Computed values

compound; space group; case; method; remark; highest phonon wavenumber at q = 0 (without LO–TO splitting) [cm^-1]; experiment
α-BiB₃O₆; C2, #5; +0.75% biaxial strain in the (100) plane; PBE; without LO-TO splitting; 1439; unstrained BiB3O6 (C2): highest zone-centre phonon = 1484 cm⁻¹ (single crystal, 300 K, polarized infrared reflectivity)
SrAl2TiO6; P4/mmm; -; rigid-ion Morse (force field); without LO-TO splitting; 858; -
4H-SiC; -; +1% uniaxial strain along [0001]; PBE; without LO-TO splitting; 880; unstrained SiC (3-layer polytype, F-43m): highest zone-centre phonon = 795 cm⁻¹ (Raman)
As₂Se₃; C2/m, #12; +1% biaxial strain in the (100) plane; PET-OMat-S+D3(BJ) (machine-learned potential); without LO-TO splitting; 243; -